DFT results

formula; symmetry; functional; V/N [Å3/atom]; observed
hexagonal titanium; P6/mmm; MS2; 17.0; Ti (P63/mmc): volume 17.64 Å³/atom (diffraction)